Simulation summary

compound; space group; experiment; method; result
monoclinic Cs2SnP2Se6; P21/c, No. 14; -; r2SCAN+rVV10; "hole effective mass at 3° from the c* axis 2.9 m_0; effective mass of holes in the b direction 6.3 m_0; hole effective mass mh* at 3° from [100] 15 m_0"
Rb2HgSnTe4; I-42m; -; r2SCAN+rVV10; "Vzz(Rb) 3.90 ×10²¹ V/m²; asymmetry parameter η of the Rb EFG tensor 0.25; size of the Rb NMR quadrupolar coupling CQ 12.6 MHz; highest NQR transition frequency for Rb 6.37 MHz; Vzz(Sn) -1.64 ×10²¹ V/m²; asymmetry parameter η of the Sn EFG tensor 0.00"
monoclinic Li6Yb(BO3)3; P21/c, No. 14; -; r2SCAN meta-GGA; Yb magnetic moment 0.91 μ_B
monoclinic Pb2UO2(TeO3)3; P21/c, No. 14; density 7.42 g/cm³ (monoclinic, calculated from X-ray cell); r2SCAN meta-GGA; "convex hull distance ΔE_hull 0.0 meV/atom; crystal binding energy relative to isolated atoms 4.59 eV per atom; crystallographic density Dx 7.27 g/cm³; SOC-corrected formation energy -1.661 eV per atom"
orthorhombic potassium trichlorocuprate(I); Pnma, No. 62; -; r2SCAN+rVV10; "elastic modulus c11 43.3 GPa; elastic modulus c12 11.7 GPa; elastic modulus c13 16.2 GPa; elastic modulus c22 43.6 GPa; elastic modulus c23 22.0 GPa; elastic modulus c33 43.6 GPa"
orthorhombic Ni14IrPt; Amm2, No. 38; -; r2SCAN meta-GGA; "average partial charge on nickel by Bader partitioning 0.07 e; average partial charge on iridium by Bader partitioning -0.43 e; average partial charge on platinum by Bader partitioning -0.59 e"
orthorhombic Sr2Mg3Zn6; Cmmm, No. 65; -; r2SCAN meta-GGA; E_form -0.13 eV per atom
CuScSe2; C2/m; -; r2SCAN meta-GGA; "Vzz(Cu) 0.76 ×10²¹ V/m²; asymmetry parameter η of the Cu EFG tensor 0.32; size of the Cu NMR quadrupolar coupling CQ 4.06 MHz; highest NQR transition frequency for Cu 2.06 MHz; Vzz(Sc) 0.32 ×10²¹ V/m²; asymmetry parameter η of the Sc EFG tensor 0.27"
orthorhombic Mo2IrB2; Pnnm, No. 58; -; r2SCAN meta-GGA; density of states at the Fermi level with spin-orbit coupling 0.47 per eV per atom
hexagonal Mg6MnN5; P63/mcm, No. 193; -; r2SCAN meta-GGA; basal-plane hole effective mass 20 m_0
triclinic Gd6CrSi2S14; P1, No. 1; -; r2SCAN shifted to the HSE06 gap; "long-wavelength refractive index 2.54; ε∞ 6.43; 589 nm refractive index 2.57; birefringence in the long-wavelength limit 0.053; double refraction for 589 nm light 0.192; direct absorption onset at α = 1 μm⁻¹ 1.70 eV"
monoclinic Cs2Cu2NiF6; C2/m, No. 12; -; HSE06 hybrid DFT; size of the largest magnetic moment inside any nickel atomic sphere 1.76 μ_B
monoclinic Zr2SeS2; C2/m, No. 12; -; r2SCAN meta-GGA; "average QTAIM atomic volume of Zr 13.5 Å3; average QTAIM atomic volume of Se 28.8 Å3; average QTAIM atomic volume of S 25.9 Å3"
AmSb5O12; R-3m; -; r2SCAN shifted to the HSE06 gap; "direct absorption onset at α = 1 μm⁻¹ 3.39 eV; computed E_onset − Eg 0.06 eV; direct absorption onset at α = 10 μm⁻¹ 6.82 eV; direct optical absorption coefficient α at λ = 589 nm 0.00 per μm; η_max of an ideal 0.5 μm thick solar cell (direct transitions only) 0.6 %"
triclinic CuNi2Ti3(PO4)6; P1, No. 1; -; r2SCAN+U; magnetization M 0.00 μB/atom
Fr2K(CO3)2; C2/m; -; r2SCAN meta-GGA; "average QTAIM atomic volume of Fr 38.6 Å3; average QTAIM atomic volume of K 19.4 Å3; average QTAIM atomic volume of C 3.1 Å3; average QTAIM atomic volume of O 17.4 Å3"
FeCm3O6; Cmc21; -; r2SCAN+U; "average QTAIM atomic volume of Fe 10.2 Å3; average Bader volume of Cm 17.2 Å3; average QTAIM atomic volume of O 14.0 Å3"
SrS2; I4/mcm; SrS2 (C2/c): band gap 2.47 eV (nanostructure, diffuse reflectance); GW (G0W0 from r2SCAN); computed E_gap 3.13 eV
rhombohedral CuAsS; R-3m, No. 166; -; r2SCAN+rVV10; "bare Drude plasma energy 3.92 eV; minimum Drude plasma frequency over polarization directions 3.09 eV; lowest plasmon energy 19.29 eV; total solar absorptance of an opaque surface 54 %; fraction of daylight transmitted by a 10-nm-thick film 66 %; width of the hyperbolic frequency range 0.00 eV"
tetragonal Nb2Ir2InSb; I-42d, No. 122; -; r2SCAN + spin-orbit coupling; "spin splitting ΔEVB 0.00 meV; k-linear spin-splitting coefficient of the valence band 0.05 eV Å; spin splitting ΔCB 0.00 meV"
orthorhombic strontium arsenide; Pnma, No. 62; -; HSE06 hybrid DFT; "computed Eg^dir 1.42 eV; computed SOC-corrected band gap 1.38 eV"
orthorhombic KThP3O10; P212121, No. 19; -; r2SCAN shifted to the HSE06 gap; "refractive index n along [100] at λ = 589 nm 1.63; refractive index n along [010] at λ = 589 nm 1.64; real part of the refractive index for E ∥ c at 589 nm 1.64"
rhombohedral Mn2FeTi3(PO4)6; R3, No. 146; -; r2SCAN+U; E_form -2.65 eV per atom
trigonal RbMnNpBr6; P-31c, No. 163; -; r2SCAN+U+rVV10 shifted to the HSE06 gap; "long-wavelength refractive index 1.73; ε∞ 2.99; 589 nm refractive index 1.76; birefringence in the long-wavelength limit 0.042; double refraction for 589 nm light 0.050; νd 36"
CuMgCl3; P21/m; -; r2SCAN+rVV10; V/N 20.8 Å³ per atom
PbAc2MgO6; P21/c; -; r2SCAN meta-GGA; energy spacing of the two uppermost valence bands 0.10 eV
hexagonal FeNi6Pd; P-6m2, No. 187; -; r2SCAN meta-GGA; "Fe magnetic moment 3.22 μ_B; Pd magnetic moment 0.28 μ_B"
Li4Eu3Bi4; Immm; -; r2SCAN+rVV10; Vzz(Li) -0.01 ×10²¹ V/m²
orthorhombic Sr2ZrO4; Pbam, No. 55; -; r2SCAN shifted to the HSE06 gap; "refractive index n along [100] at λ = 589 nm 1.92; refractive index n along [010] at λ = 589 nm 1.93; real part of the refractive index for E ∥ c at 589 nm 1.97"
hexagonal Hf3MnAl3Ge2; P-62m, No. 189; -; r2SCAN meta-GGA; "average QTAIM atomic volume of Hf 15.3 Å3; average QTAIM atomic volume of Mn 25.6 Å3; average QTAIM atomic volume of Al 9.0 Å3; average QTAIM atomic volume of Ge 25.7 Å3"
trigonal Bi2Se2ICl; P3m1, No. 156; -; HSE06 hybrid DFT; computed E_gap 1.57 eV
GaV3O9; C2/c; -; r2SCAN meta-GGA; "elastic modulus c11 75.4 GPa; elastic modulus c12 33.8 GPa; elastic modulus c13 14.6 GPa; elastic modulus c22 101 GPa; elastic modulus c23 31.9 GPa; elastic modulus c33 72.1 GPa"